Simulation summary

CaF2-type PtAl2, at 4.5 gigapascals by PET-OMat-S (machine-learned potential) (remark: without LO-TO splitting) → highest zone-center phonon frequency 291 cm-1
tetragonal YPO4 by PBEsol (remark: without LO-TO splitting) → highest zone-center phonon frequency 1031 cm-1; vs measured: highest zone-centre phonon = 1058 cm⁻¹ (Raman)
AuGa2 (space group Fm-3m, #225) by PBEsol (remark: without LO-TO splitting) → highest zone-center phonon frequency 150 cm-1
ordered Cd0.5Zn0.5S (space group P-4m2, #115), +2.4% equibiaxial strain in (001), other strain components zero by RPBE (remark: without LO-TO splitting) → highest zone-center phonon frequency 263 cm-1
IrRhPt2 (space group P3m1) by r2SCAN (remark: without LO-TO splitting) → highest zone-center phonon frequency 222 cm-1
cubic LiI, +2% uniaxial deformation along [001], cell otherwise fixed by MACE-MPA-0 (machine-learned potential) (remark: without LO-TO splitting) → highest zone-center phonon frequency 92 cm-1; vs measured: LiI (Fm-3m): highest zone-centre phonon = 144 cm⁻¹ (film, far-infrared transmission)
L21 ScAg2In by PBEsol (remark: without LO-TO splitting) → highest zone-center phonon frequency 201 cm-1
Rb2PtGe2 (space group P-3m1, #164) by SevenNet-l3i5+D3(BJ) (machine-learned potential) (remark: without LO-TO splitting) → highest zone-center phonon frequency 387 cm-1
anatase TiO2 (space group I41/amd) by Buckingham (force field) (remark: without LO-TO splitting) → highest zone-center phonon frequency 825 cm-1; vs measured: highest zone-centre phonon = 639 cm⁻¹ (anatase, powder, Raman)
CaSn2Ge2 (space group P-3m1, #164) by PBEsol (remark: without LO-TO splitting) → highest zone-center phonon frequency 163 cm-1
alpha-Zr, at 4.5 gigapascals by PBEsol (remark: without LO-TO splitting) → highest zone-center phonon frequency 182 cm-1
CaCu2Si2 (space group I4/mmm) by PET-OMAD-S (machine-learned potential) (remark: without LO-TO splitting) → highest zone-center phonon frequency 433 cm-1
ordered In0.25Al0.75As (space group R3m, #160) by PBEsol (remark: without LO-TO splitting) → highest zone-center phonon frequency 371 cm-1
hexagonal ReB2 by PBEsol (remark: without LO-TO splitting) → highest zone-center phonon frequency 800 cm-1
HfSiC2 (space group R3m, #160) by PBEsol (remark: without LO-TO splitting) → highest zone-center phonon frequency 782 cm-1
WMoCSi (space group P3m1) by PBEsol (remark: without LO-TO splitting) → highest zone-center phonon frequency 617 cm-1
Hf2ZrC2N (space group P-3m1, #164) by PET-OMAD-S (machine-learned potential) (remark: without LO-TO splitting) → highest zone-center phonon frequency 644 cm-1
SrMg2As2 (space group P-3m1, #164) by PBEsol (remark: without LO-TO splitting) → highest zone-center phonon frequency 267 cm-1
B2 RhAl (space group Pm-3m) by PET-OMAD-S (machine-learned potential) (remark: without LO-TO splitting) → highest zone-center phonon frequency 281 cm-1